First-principles data

hexagonal diamond Si by PET-OMAD-S (machine-learned potential) → B0 85 GPa [expt.: Si (Fd-3m): bulk modulus = 99 GPa (experimental reference value)]
HfMoC (P3m1) by r2SCAN meta-GGA → B0 222 GPa
zinc-blende ZnSe by DFT (PBE) → B0 57 GPa [expt.: bulk modulus = 62.4 GPa]
RhIrAgCu (P3m1) by DFT (PBEsol) → B0 215 GPa